compound, symmetry, system, theory, remark, result, experiment
TiNb, P4/mmm, "(110) surface, 14.5 Å film", HSE12, -, DOS near E_F (about ±0.2 eV) 0.955 states/eV per atom, -
Sb₂SeTe₂, C2/m, "freestanding sheet, 2-layer", HSE06+D3, -, computed band gap 0.7 eV, "bulk Sb2SeTe2 (alloy, R-3m): band gap = 0.38 eV (4.2 K, infrared transmission)"
SrPd₂Al, Pmmn, -, mBEEF, doubtful: it includes the strain energy of another functional's geometry, formation energy per atom -0.9 eV/atom, -
HfTa₂WSi₂, Fmm2, "neutral silicon-on-tantalum antisite defect, 36-atom cell, μ_i = μ_i(pure element)", r²SCAN+SOC, doubtful: it includes the strain energy of another functional's geometry, formation enthalpy 2.3 eV, -